- GaAl2B2Sb5 in #160, at 4 GPa: PBEsol volume 23.1 Å³/atom
- Ruddlesden-Popper Ba2SnO4 in I4/mmm: PBEsol volume 16.2 Å³/atom [measured: volume 16.17 Å³/atom (diffraction)]
- Ti5VAlC3 in #160, uniaxial [0001] strain of -1%: PBEsol volume 12.5 Å³/atom
- Sn3HfS3Se5 in #156: rev-vdW-DF2 volume 24.8 Å³/atom